First-principles data

BaSrSn4 (space group P2/m, #10) by PBEsol -> mean density of states in a window of roughly ±0.2 eV centred on EF 0.102 states/eV per atom
CdPbBiSb (space group I2_12_12_1, #24) by PBEsol -> mean atomic volume 37 Å³/atom
Ba3Ga4Ge2 (space group C2/m, #12), +1.5% biaxial strain in the (001) plane, other dimensions held by PBEsol -> mean density of states in a window of roughly ±0.2 eV centred on EF 0.454 states/eV per atom, strain energy 4.228 meV per atom, average in-plane stress (tensile positive) 1.575 GPa
AgPS2 (space group P4mm, #99) by GAM -> softest optical mode frequency at q = 0 (negative if unstable) -376.2 cm⁻¹
MgCu2In2S5 (space group P1), P1 order by PBEsol -> mean atomic volume 21 Å³/atom
Ge2H2Cl4 (space group P2_1/c, #14) by r2SCAN+D3(BJ) (remark: doubtful) -> harmonic average of the effective mass of holes over crystal directions 2.580 m_e
Hf3ZrO8 (space group P-4m2), -2% biaxial strain in the (001) plane by r²SCAN -> mean atomic volume 11 Å³/atom
Nb3Fe (space group P4/mmm, #123) by MACE-MPA-0 (machine-learned potential) (remark: without LO-TO splitting) -> highest Γ-point phonon frequency 250 cm⁻¹
Ta3Sb4 (space group I4/mmm, #139) by PBEsol -> mean atomic volume 20 Å³/atom
Hf3Zr3N2 (space group R32, #155) by PET-MAD-S 1.6 (machine-learned potential) -> mean atomic volume 18 Å³/atom
thiourea (CH4N2S) phase VI (space group Pnma), at 1 GPa by PET-OMat-S+D3(BJ) (machine-learned potential) -> mean atomic volume 10 Å³/atom
niobium disulfide (space group P-6m2, #187), at 2 GPa by r2SCAN+D3(BJ) -> lattice constant a 3.306 Å, c-axis lattice parameter 6.315 Å, ρ 4.361 g/cm3, avg. NN distance rNN 2.460 Å, shortest S nearest-neighbour distance 2.460 Å, maximum first-shell bond length around sulfur 2.460 Å [experimental value: NbS2 (P-6m2): a = 3.29 Å (film, 1 layer, 30 K, LEED); NbS2 (phase not stated) at ambient pressure: density 4.4 g/cm³]
Sc6IrCo5 (space group Cmmm) by PBEsol -> mean density of states in a window of roughly ±0.4 eV centred on EF 0.512 states/eV per atom, spin polarization around the Fermi energy 4.93 %, G_VRH 60.73 GPa, isotropic Young's modulus in the Voigt–Reuss–Hill (VRH) scheme 158.6 GPa, largest atomic spin magnetic moment 0.160 μB, ν (Hill average) 0.305
Al8AsP3Sb4 (space group C2, #5) by r²SCAN (remark: doubtful) -> effective mass of electrons 0.33 m_e
Sr2PdAuIn4 (space group Amm2, #38) by PBEsol -> mean atomic volume 24 Å³/atom
Mg2ZrTiO6 (space group P4/mmm, #123) by r²SCAN -> ρ 3.787 g/cm3, avg. NN distance rNN 2.074 Å, lattice constant a 3.973 Å, c-axis lattice parameter 7.880 Å, average distance from the Mg site to its 12 nearest neighbors 2.807 Å